When Cd3Ir2Ag (space group P4/mmm) is calculated with HSE, the bulk modulus is 129 GPa.
We ran DFT-LDA on NaSr2LaS4 (space group P2/m) and found that its mean electron effective mass is 0.46 electron masses.
Experimentally, MoSi2 (I4/mmm) has a volume of 13.42 Å³/atom (diffraction). When MoSi2 (space group Cmcm) is calculated with GGA-PBEsol, the volume is 13.5 Å³ per atom.
In the lab, Nb3Sb (Pm-3n) at ambient pressure shows a highest zone-centre phonon of 264.6 cm⁻¹ (single crystal, 33 K, Raman scattering). We ran GGA-PBEsol on Nb3Sb (space group Pm-3n) (at 8 GPa) (remark: without LO-TO splitting) and found that its highest zone-center phonon frequency is 269 cm⁻¹.
We ran HSE on Cd2Zn2Se3Te (space group Pm) and found that its lowest optical phonon at the zone centre (negative if imaginary) is 37.82 cm⁻¹.
We ran PET-OMat-S+D3(BJ) (machine-learned potential) on ordered In0.5Ga0.5P (space group P3m1) (at a pressure of 1.5 GPa) and found that its volume is 22.4 Å³ per atom.
When Y2InCu3O6 (space group C2/m) is calculated with DFT-LDA (remark: doubtful: it includes the strain energy of another functional's geometry), the energy of mixing from YCuO2 and InCuO2 in the R-3m structure is 25.48 meV/atom.
When ZnInF6 (space group R-3) (+5.4% shear strain between [0001] and [1-100]) is calculated with PET-MAD-S 1.6 (machine-learned potential), the lowest optical phonon at the zone centre (negative if imaginary) is 121.8 cm⁻¹.
When Sr2Ni3 (space group P-3m1) is calculated with GGA-PBEsol, the formation energy is -0.08 eV per atom.
When Hg2Zn2Se3Te (space group Pm) is calculated with HSE, the computed smallest direct gap is 0.749 eV.
We ran r²SCAN on Si2CN4 (space group Aea2) (remark: without LO-TO splitting) and found that its highest zone-center phonon frequency is 2336 cm⁻¹.
When 2H-CuAlO2 (-3.6% (11-20) biaxial strain, out-of-plane dimension fixed) is calculated with MACE-MPA-0+D3(BJ) (machine-learned potential), the energy relative to the unstrained cell is 48.74 meV/atom and the mean in-plane stress, positive in tension is -23.85 GPa.
We ran GGA-PBEsol on Sr2Cu (space group I4/mmm) and found that its resistivity at 300 K is 25.3 μΩ cm.
When CuAgIn2Se2Te2 (space group P1) is calculated with BEEF-vdW, the volume is 30.9 Å³ per atom.
We ran HSE06@PBE on Cd3MgTe4 (space group P-4m2) and found that its computed band gap is 1.85 eV.
We ran r²SCAN on HfTaN (space group P3m1) and found that its volume is 14.3 Å³ per atom.
When SnHg3ZnS5 (space group R3m) is calculated with HSE12s+SOC, the computed smallest direct gap is 0.873 eV and the hole mass (harmonic mean over directions) is 0.342 m_e.
We ran r2SCAN+D3(BJ) on CdSbCl (space group P2_1/m) (remark: doubtful: it relaxed to a cell whose proportions differ from the given one's by over 8%) and found that its hole mass (harmonic mean over directions) is 0.390 m_e, its shear modulus (Hill average) is 14.23 GPa, its Young's modulus (Hill average) is 37.04 GPa and its Poisson's ratio (Hill average) is 0.302.
We ran r²SCAN on CdZn5S4Se2 (space group P3m1) ([11-20], [1-100] shear strain component = +2.25%) and found that its computed band gap is 1.27 eV.
When Ca3SnGe2Te6 (space group P1) is calculated with PET-MAD-S 1.6 (machine-learned potential), the formation energy is -1.01 eV per atom.
When CrB-type YGe (space group Cmcm) (-2.4% uniaxial strain along [100]) is calculated with r²SCAN, the volume is 22.5 Å³ per atom.
We ran HSE on Mn2P (space group P4/nmm) (lattice parameters set to Mn2As values) (remark: without LO-TO splitting) and found that its highest zone-center phonon frequency is 248 cm⁻¹.
When ScTiNi4Al2 (space group P4/mmm) is calculated with HSE, the volume is 13.0 Å³ per atom.
When TaZrCrRu (space group P4mm) is calculated with MACE-MPA-0 (machine-learned potential), the lowest optical phonon at the zone centre (negative if imaginary) is 88.65 cm⁻¹.